We ran r²SCAN on Tb2TeO6 (#162) and found that its mean atomic volume is 13.1 A^3/atom.
We ran r²SCAN on SrLaSi4 (I-4m2) and found that its mean atomic volume is 22.4 A^3/atom.
When VNiCl6 (#162) is calculated with r2SCAN+U, the mean atomic volume is 25.0 A^3/atom.
When LuSeCl (#14) is calculated with PBE, the mean atomic volume is 25.8 A^3/atom.
When Sc2Ta6Be2C9 (R-3m) is calculated with r²SCAN, the mean atomic volume is 10.7 A^3/atom.
When Co3Cd2O8 (#12) is calculated with r²SCAN, the mean atomic volume is 10.8 A^3/atom.
Experiment gives BaSi2O5 (Pnma) a volume of 15.05 Å³/atom (diffraction). We ran HSE06 on BaSi2O5 (#62) and found that its mean atomic volume is 15.3 A^3/atom.
We ran r²SCAN on Zn9Th2La (#166) and found that its mean atomic volume is 19.1 A^3/atom.
We ran r2SCAN+rVV10 on KNb(BO3)2 (R-3) and found that its mean atomic volume is 12.2 A^3/atom.
When BiBaLi (#62) is calculated with PBE, the mean atomic volume is 32.7 A^3/atom.
We ran PBE on AlCrSe3 (Pnma) and found that its mean atomic volume is 24.3 A^3/atom.
When Lu2Pt2In (P4/mbm) is calculated with r²SCAN, the mean atomic volume is 20.8 A^3/atom.